Calculated properties

Calculations on hexagonal YSF with r2SCAN yield a calculated bandgap energy of 3.0 eV. With PBE, we obtain for TaCaB4 in P6/mmm, #191 a calculated bandgap energy of 0.0 eV. Calculations on KZnP in P-6m2 with HSE06 yield a calculated bandgap energy of 1.6 eV. With r2SCAN, we obtain for ThCoSi3 in I4mm a calculated bandgap energy of 0.0 eV. Calculations on thortveitite-type Cd2As2O7 in C2/m with r2SCAN yield a calculated bandgap energy of 2.5 eV. Calculations on TaS2 in R-3m with rev-vdW-DF2 yield a calculated bandgap energy of 0.0 eV. Calculations on BaTl2F4 in I4/mmm, #139 with evGW0 yield a calculated bandgap energy of 5.5 eV. With HSE06, we obtain for PbHgF6 in R-3 a calculated bandgap energy of 3.1 eV. Calculations on NbIO6 in R-3, #148 with HSE06 yield a calculated bandgap energy of 3.2 eV. Calculations on LiRuGe in Cmcm with r2SCAN yield a calculated bandgap energy of 0.0 eV. With r2SCAN, we obtain for AlMgLiF6 in P312, #149 a calculated bandgap energy of 8.8 eV. Experimentally, CsLiMoO4 (F-43m) has an optical gap of 4.2 eV (single crystal, optical absorption edge). With DD-r²SCANH with spin-orbit coupling, we obtain for CsLiMoO4 in F-43m a calculated bandgap energy of 8.4 eV. With r²SCAN+rVV10, we obtain for Sn2RbF5 in P2_1/m, #11 a calculated bandgap energy of 3.5 eV. With HSE06, we obtain for CdTlAsS3 in C2/m, #12 a calculated bandgap energy of 2.0 eV. Calculations on Al3Ba3Si in Imm2, #44 with r2SCAN yield a calculated bandgap energy of 0.0 eV. Calculations on CrOBr in Pmmn, #59 with r²SCAN+rVV10 yield a calculated bandgap energy of 1.3 eV. Calculations on Al8Be4ZrH in I4/mmm, #139 (no spin) with r2SCAN yield a calculated bandgap energy of 0.0 eV. Calculations on SnHfO4 in Cmmm, #65 with DD-RSH-CAM with spin-orbit coupling yield a calculated bandgap energy of 5.4 eV. Calculations on Th6Ac3C7 in P-3m1, #164 with r²SCAN+rVV10 yield a calculated bandgap energy of 0.0 eV. With HSE06, we obtain for TlCl3 in Pnnm, #58 a calculated bandgap energy of 2.4 eV. Calculations on Sr2CuO2Br in R-3m with HSE06 yield a calculated bandgap energy of 4.2 eV. With HSE06, we obtain for InSeO5H in P-1, #2 a calculated bandgap energy of 4.7 eV. With DD-r²SCANH, we obtain for ScOCl in Pmmn a calculated bandgap energy of 7.6 eV. With HSE06, we obtain for pyrochlore Ce2La2O7 a calculated bandgap energy of 4.0 eV.